Compound	Symmetry	System	Theory	Remark	Maximum site-projected spin moment [μ_B]	experiment
NiSeO3	Pnma	-	r2SCAN+rVV10	not the ground state	1.708	ordered moment = 2.11 μB (for Ni, 2.3 K, neutron powder diffraction)
M-NbGdO4	-	Ru substitutional on Nb, 1-in-4 replacement	HISS	-	6.941	-